How well do first-principles methods describe gamma-Mg2GeO4?

Bulk modulus. Calculations give 181 GPa with r2SCAN+rVV10, 177 GPa with r2SCAN meta-GGA, 177 GPa with r2SCAN+U, 178 GPa with the RPA on the bulk modulus (on r2SCAN's orbitals), 180 GPa with HSE06 hybrid DFT, 180 GPa with AFQMC on the volume (with the RPA's size correction and r2SCAN's curve), 155 GPa with MACE-MPA-0 (machine-learned potential), 158.1 GPa with SevenNet-0 (machine-learned potential), 171.4 GPa with DFT (PBEsol), 180 GPa with AFQMC on the volume (with the RPA's size correction) and 170.4 GPa with rigid-ion Morse (force field). In the lab it is 179 GPa (spinel, single crystal, 298 K, adiabatic).

Volume. Calculations give 10.11 Å³/atom with MS2, 9.911 Å³/atom with PET-MAD-S 1.6+D3(BJ) (machine-learned potential), 9.77 Å³/atom with SCAN0, 9.883 Å³/atom with r2SCAN+D3(BJ), 10.02 Å³/atom with r2SCAN meta-GGA, 9.95 Å³/atom with r2SCAN+U+rVV10, 10.04 Å³/atom with AFQMC on the volume (with the RPA's size correction and r2SCAN's curve), 10.1 Å³/atom with PET-OMAD-S (machine-learned potential), 9.998 Å³/atom with HSE06 hybrid DFT, 10.02 Å³/atom with PBE0, 10.07 Å³/atom with DFT (PBEsol), 10.4 Å³/atom with DFT (PBE), 10.59 Å³/atom with BLYP and 9.821 Å³/atom with DFT-LDA. In the lab it is 10.01 Å³/atom (diffraction).

C44. Calculations give 107.5 GPa with MACE-MPA-0 (machine-learned potential), 102.1 GPa with rigid-ion Morse (force field), 126 GPa with HSE06 hybrid DFT, 125.4 GPa with r2SCAN meta-GGA, 101.4 GPa with SevenNet-0 (machine-learned potential) and 115.6 GPa with DFT (PBEsol). In the lab it is 126 GPa (spinel, single crystal, 298 K).

Lattice constant a. Calculations give 8.26 Å with DFT (PBEsol), 8.242 Å with r2SCAN meta-GGA and 8.242 Å with HSE06 hybrid DFT. Measurements give 8.225 Å (spinel) and 8.255 Å (spinel, high-pressure form).

Shear modulus. Calculations give 109 GPa with r2SCAN+U, 85.22 GPa with rigid-ion Morse (force field), 100.9 GPa with DFT (PBEsol), 110 GPa with r2SCAN+rVV10, 109 GPa with r2SCAN meta-GGA, 109.7 GPa with HSE06 hybrid DFT, 94.25 GPa with MACE-MPA-0 (machine-learned potential) and 88.72 GPa with SevenNet-0 (machine-learned potential). In the lab it is 110 GPa (spinel, single crystal, 298 K).

C12. Calculations give 127 GPa with rigid-ion Morse (force field), 120.6 GPa with HSE06 hybrid DFT, 109.7 GPa with SevenNet-0 (machine-learned potential), 103.3 GPa with MACE-MPA-0 (machine-learned potential), 116.5 GPa with DFT (PBEsol) and 122 GPa with r2SCAN meta-GGA. Measurements give 118 GPa (spinel, single crystal, 298 K).

Longitudinal speed of sound. Calculations give 8.645 km/s with r2SCAN meta-GGA, 8.615 km/s with HSE06 hybrid DFT, 8.186 km/s with rigid-ion Morse (force field), 8.187 km/s with MACE-MPA-0 (machine-learned potential), 8.085 km/s with SevenNet-0 (machine-learned potential), 8.58 km/s with r2SCAN, from the elastic constants and 8.37 km/s with DFT (PBEsol). In the lab it is 8.54 km/s (spinel, polycrystal).

Density. Calculations give 4.39 g/cm³ with HSE06 hybrid DFT, 4.42 g/cm³ with r2SCANh, 4.48 g/cm³ with r2SCAN0, 4.39 g/cm³ with r2SCAN meta-GGA, 4.39 g/cm³ with r2SCAN+U, 4.39 g/cm³ with PBE0, 4.366 g/cm³ with DFT (PBEsol), 4.23 g/cm³ with DFT (PBE), 4.41 g/cm³ with r2SCAN+U+rVV10 and 4.41 g/cm³ with r2SCAN+rVV10. Experiment gives 4.38 g/cm³ (spinel) and 4.389 g/cm³ (spinel, single crystal, 298 K).